Computed values

Formula, Space group, System, Method, Remark, Result, experimental value
Ba₃Mg₂Cu₂P₄, #164, -, r²SCAN, -, lowest optical-branch frequency at the BZ center (negative for an imaginary mode) 52.35 cm-1, -
Tl₂SCl₄IBr, #107, on the lattice of Cs2SCl4IBr, DD-r²SCANH, -, calculated minimum direct band gap 3.366 eV, -
CsTlCu₂Br₃Cl, #1, -, GGA-PBEsol, -, ΔH_f -0.9 eV per atom, -
Rb₄Au₄Se₂TeS, #44, at 4 GPa, GGA-PBEsol, -, average electronic part of the relative permittivity 6.135; orientationally averaged refractive index in the long-wavelength limit 2.477, -
TlPS₂TeSe, #1, -, PET-OMAD-S (machine-learned potential), -, volume 28 Å^3/atom, -
Ga₆PSb₅, #25, -, HSE06, doubtful: it includes the strain energy of another functional's geometry, ΔH_f -0.3 eV per atom, -
KLiPdCl₆, #149, -1.6% biaxial strain in the (11-20) plane, r²SCAN, -, relative change in the (112̄0) interplanar spacing 1.486 %, -
SnSe, P63mc, -, vdW-DF3-opt2, -, volume 29 Å^3/atom, SnSe (Fm-3m): volume = 27.27 Å³/atom (diffraction)
YCoIrGe₂, #119, -, GGA-PBEsol, without LO-TO splitting, ω_max(Γ) 288 cm-1, -
orthorhombic CuGeO₃, #51, -, LDA, not the ground state; doubtful: it includes the strain energy of another functional's geometry, ΔH_f -1.5 eV per atom, -
GaAlSTeSe, P1, -, DD-RSH-CAM, -, calculated band gap 3.3 eV, -
alpha-CF₄, -, at 4 GPa, rVV10, without LO-TO splitting, ω_max(Γ) 1228 cm-1, -
Cd₂AgAu₅, #139, -, PET-OMAD-S (machine-learned potential), -, ΔH_f -0.1 eV per atom, -
Cs₂SeS₂, #36, -, vdW-DF-cx, -, ΔH_f -1.0 eV per atom, -
AuCuAl2O4, P-6m2, -, PET-MAD-S 1.6 (machine-learned potential), without LO-TO splitting, ω_max(Γ) 777 cm-1, -
L12 VRh₃, -, +1.2% uniaxial strain along [001], HSE06, -, lowest optical-branch frequency at the BZ center (negative for an imaginary mode) 107.1 cm-1, -
Zn₅Cu₄, #139, at 12 GPa, r²SCAN, -, relative volume change -7.475 %, -
SrPtGe₃, #107, at 5 GPa, BEEF-vdW, -, volume 20 Å^3/atom, -
Ce4Mn4SiGe3, I4mm, -, HSE06, -, volume 19 Å^3/atom, -
HfAuAl, F-43m, -, GGA-PBEsol, doubtful: two programs disagree under PBEsol, hole effective mass m_h* harmonically averaged over directions 1.014 m_0, -
CrB-type VB, -, -, r²SCAN+D3(BJ), -, N(E) within ~0.2 eV of E_F 0.284 states/eV per atom; Fermi velocity averaged over the Fermi surface 4.218 10⁵ m/s, -
YAgSSe, Cmm2, +1.5% uniaxial strain along [010], vdW-DF-cx, -, "E(ε) − E(0) 1.381 meV atom⁻¹; σ (uniaxial, tension positive) 1.324 GPa", -
Sc₂Zr₂Cu, #139, -, GGA-PBEsol, -, in-plane ρλ product 9.479 10⁻¹⁶ Ω m²; ρλ along the c-axis 13.77 10⁻¹⁶ Ω m²; Poisson's ratio (Hill) 0.314; longitudinal wave velocity of the polycrystalline aggregate 4.918 km/s; isotropic aggregate V_S 2.562 km/s; elastic-constant Debye temperature T_D 313.7 K, -
AuCuInGaTe₂Se₂, #1, -, PET-OMat-S (machine-learned potential), -, VRH shear modulus G 18.14 GPa; E_Hill 48.27 GPa; maximum zone-centre phonon frequency ω_max of the modelled cell 211.8 cm-1; enthalpy of mixing ΔH_mix from the I4̄ end members AuCuInGaTe₄ and AuCuInGaSe₄ 7.558 meV atom⁻¹; Poisson's ratio (Hill) 0.331; longitudinal wave velocity of the polycrystalline aggregate 3.369 km/s, -